| crystal | symmetry | functional | V/N [Å3/atom] | experiment |
|---|---|---|---|---|
| orthorhombic CsGdZnTe₃ | Cmcm, orthorhombic | revPBE+D3 | 35 | volume 35.98 Å³/atom (153 K, diffraction) |